Simulation summary

Within r²SCAN, Li2Sr2Nb3O10 (I4/mmm) is found to have a K0 of 126 GPa. Within r²SCAN, DyMn6GaGe5 (P-6m2) is found to have a K0 of 85 GPa. Au2ZrAl (Fm-3m) was studied in r²SCAN, where its K0 equals 151 GPa. NaMn5Cl12 (C2/m) was studied in r2SCAN+U+rVV10, where its K0 equals 23 GPa. Experimentally, CuCrO2 (R-3m) has a bulk modulus of 156 GPa (delafossite, rhombohedral, powder, high-pressure XRD). Within r2SCAN+U+rVV10, CuCrO2 (R-3m) is found to have a K0 of 174 GPa. Within r2SCAN+rVV10, BaS2 (C2/c) is found to have a K0 of 40 GPa. Measurements on SiC (F-43m) find a bulk modulus of 224 GPa (β (cubic)). Within r²SCAN, zinc-blende SiC is found to have a K0 of 227 GPa. When K2SeBr6 (Fm-3m) is measured, the bulk modulus is 16.7 GPa (Brillouin scattering / ultrasonics). Within r2SCAN+rVV10, K2SeBr6 (Fm-3m) is found to have a K0 of 19 GPa.